Simulation summary

[DFT (r2SCAN)] Ba2Au4Zn3Ga [P-4m2]: lattice constant a = 4.742 Å, lattice constant c = 10.11 Å, volumetric mass density = 9.699 g/cm^3, mean distance to the closest neighbouring atom = 2.808 Å, shortest Ba nearest-neighbour distance = 3.431 Å, longest Ba bond length in the first coordination shell = 3.770 Å
[DFT-PBEsol] FeCr2S4 [Fd-3m]: lattice constant a = 9.701 Å, volumetric mass density = 4.192 g/cm^3, mean distance to the closest neighbouring atom = 2.260 Å, shortest Cr nearest-neighbour distance = 2.358 Å, longest Cr bond length in the first coordination shell = 2.358 Å; vs measured: a = 9.98 Å (cubic spinel, 15 K, neutron powder diffraction), density = 3.866 g/cm³ (daubreeite, spinel type, 298 K, X-ray diffraction)
[DFT (r2SCAN)] Ag3AlF8 [C222]: lattice constant a = 5.564 Å, unit-cell parameter b = 10.59 Å, lattice constant c = 6.269 Å, volumetric mass density = 4.521 g/cm^3, mean distance to the closest neighbouring atom = 1.947 Å, shortest F nearest-neighbour distance = 1.789 Å
[DFT (r2SCAN)] MgHf4TiNi6 [Imm2], +0.5% biaxial strain in the (001) plane: lattice constant a = 4.395 Å, unit-cell parameter b = 6.309 Å, lattice constant c = 13.17 Å, volumetric mass density = 10.35 g/cm^3, mean distance to the closest neighbouring atom = 2.590 Å, shortest Ni nearest-neighbour distance = 2.508 Å
[DFT (r2SCAN)] Ba2SrAl2SnO9 [P-3m1], under biaxial strain of +2.25% in the (0001) plane: lattice constant a = 5.724 Å, lattice constant c = 6.753 Å, volumetric mass density = 5.885 g/cm^3, mean distance to the closest neighbouring atom = 2.122 Å, shortest O nearest-neighbour distance = 1.945 Å, longest O bond length in the first coordination shell = 2.083 Å
[DFT (r2SCAN)] CoPtNi3Al5 [I4mm]: lattice constant a = 4.028 Å, lattice constant c = 30.06 Å, volumetric mass density = 7.697 g/cm^3, mean distance to the closest neighbouring atom = 2.469 Å, shortest Al nearest-neighbour distance = 2.449 Å, longest Al bond length in the first coordination shell = 2.905 Å
[DFT (r2SCAN)] MgIrAgIn [F-43m]: lattice constant a = 6.485 Å, volumetric mass density = 10.69 g/cm^3, mean distance to the closest neighbouring atom = 2.808 Å
[DFT-PBEsol] Ti6CrSb2 [Amm2], uniaxially strained by +2% along [001]: lattice constant a = 3.364 Å, unit-cell parameter b = 12.46 Å, lattice constant c = 7.402 Å, volumetric mass density = 6.238 g/cm^3, mean distance to the closest neighbouring atom = 2.625 Å, shortest Sb nearest-neighbour distance = 2.817 Å
[DFT (r2SCAN)] Ta7Mo [I4/mmm], +1% biaxial strain in the (001) plane: lattice constant a = 4.694 Å, lattice constant c = 12.98 Å, volumetric mass density = 15.82 g/cm^3, mean distance to the closest neighbouring atom = 2.839 Å, shortest Ta nearest-neighbour distance = 2.833 Å, longest Ta bond length in the first coordination shell = 3.319 Å
[DFT (r2SCAN)] Zr4NO [I4_1md], uniaxially strained by -2% along [001]: lattice constant a = 7.684 Å, lattice constant c = 6.460 Å, volumetric mass density = 6.877 g/cm^3, mean distance to the closest neighbouring atom = 2.247 Å, shortest N nearest-neighbour distance = 2.245 Å, longest N bond length in the first coordination shell = 2.260 Å
[hybrid DFT (HSE06)] Sc5CuSe6S2 [R3m], under biaxial strain of +0.5% in the (0001) plane: lattice constant a = 7.786 Å, lattice constant c = 18.97 Å, volumetric mass density = 4.133 g/cm^3, mean distance to the closest neighbouring atom = 2.513 Å, shortest Sc nearest-neighbour distance = 2.456 Å, longest Sc bond length in the first coordination shell = 2.754 Å
[DFT-PBEsol] VTi2Si2C5 [P3m1]: lattice constant a = 3.180 Å, lattice constant c = 13.14 Å, volumetric mass density = 3.794 g/cm^3, mean distance to the closest neighbouring atom = 1.926 Å, shortest V nearest-neighbour distance = 1.935 Å, longest V bond length in the first coordination shell = 1.949 Å
[DFT (r2SCAN)] FeCo2Al3 [I4/mmm]: lattice constant a = 3.999 Å, lattice constant c = 16.98 Å, volumetric mass density = 6.229 g/cm^3, mean distance to the closest neighbouring atom = 2.442 Å
[hybrid DFT (HSE06)] InAl3Sb2As2 [R3m], -0.75% biaxial strain in the (0001) plane: lattice constant a = 4.215 Å, lattice constant c = 42.13 Å, volumetric mass density = 4.527 g/cm^3, mean distance to the closest neighbouring atom = 2.557 Å, shortest Al nearest-neighbour distance = 2.466 Å, longest Al bond length in the first coordination shell = 2.666 Å
[DFT-PBEsol] Co2PtPd [P4/mmm], FM state: lattice constant a = 2.645 Å, lattice constant c = 14.64 Å, volumetric mass density = 13.60 g/cm^3, mean distance to the closest neighbouring atom = 2.612 Å
[hybrid DFT (HSE06)] BaSrO2 [P-3m1]: lattice constant a = 3.661 Å, lattice constant c = 12.83 Å, volumetric mass density = 5.731 g/cm^3, mean distance to the closest neighbouring atom = 2.642 Å
[hybrid DFT (HSE06)] Hg2Cd4S3Se3 [P3m1]: lattice constant a = 4.266 Å, lattice constant c = 20.89 Å, volumetric mass density = 5.974 g/cm^3, mean distance to the closest neighbouring atom = 2.588 Å, shortest S nearest-neighbour distance = 2.551 Å, longest S bond length in the first coordination shell = 2.591 Å
[DFT (r2SCAN)] CdHgSSe [Ima2], under biaxial strain of +1% in the (001) plane: lattice constant a = 8.624 Å, unit-cell parameter b = 8.614 Å, lattice constant c = 11.90 Å, volumetric mass density = 6.371 g/cm^3, mean distance to the closest neighbouring atom = 2.592 Å, shortest Hg nearest-neighbour distance = 2.586 Å
[DFT (r2SCAN)] OsTlBr6 [R-3m]: lattice constant a = 10.23 Å, lattice constant c = 8.520 Å, volumetric mass density = 5.638 g/cm^3, mean distance to the closest neighbouring atom = 2.591 Å, shortest Br nearest-neighbour distance = 2.466 Å, longest Br bond length in the first coordination shell = 2.466 Å
[rev-vdW-DF2] InGaSSe [P3m1]: lattice constant a = 3.835 Å, lattice constant c = 8.040 Å, volumetric mass density = 4.793 g/cm^3, mean distance to the closest neighbouring atom = 2.524 Å
[DFT (r2SCAN)] Bi2Te3 [R-3m], at 2 GPa: lattice constant a = 4.381 Å, lattice constant c = 29.16 Å, volumetric mass density = 8.233 g/cm^3, mean distance to the closest neighbouring atom = 3.122 Å; vs measured: Bi2Te3 (R-3m) at ambient pressure: density = 7.8587 g/cm³ (293 K, maximum-melting composition, slightly Bi-rich); Bi2Te3 (rhombohedral tetradymite, R-3m) at ambient pressure: a = 4.386, c = 30.495 Å (hexagonal setting, diffraction)
[DFT (r2SCAN)] WSiO4 [I41md], I41md order: lattice constant a = 6.121 Å, lattice constant c = 6.057 Å, volumetric mass density = 8.077 g/cm^3, mean distance to the closest neighbouring atom = 1.789 Å
[DFT-PBEsol] Mn2Fe3Co3 [R-3m] (remark: doubtful): lattice constant a = 2.427 Å, lattice constant c = 47.85 Å, volumetric mass density = 9.267 g/cm^3, mean distance to the closest neighbouring atom = 2.415 Å
[DFT (r2SCAN)] V6Cr2Mo3In [Immm], 12 GPa: lattice constant a = 4.228 Å, unit-cell parameter b = 6.007 Å, lattice constant c = 12.58 Å, volumetric mass density = 8.442 g/cm^3, mean distance to the closest neighbouring atom = 2.521 Å, shortest Mo nearest-neighbour distance = 2.499 Å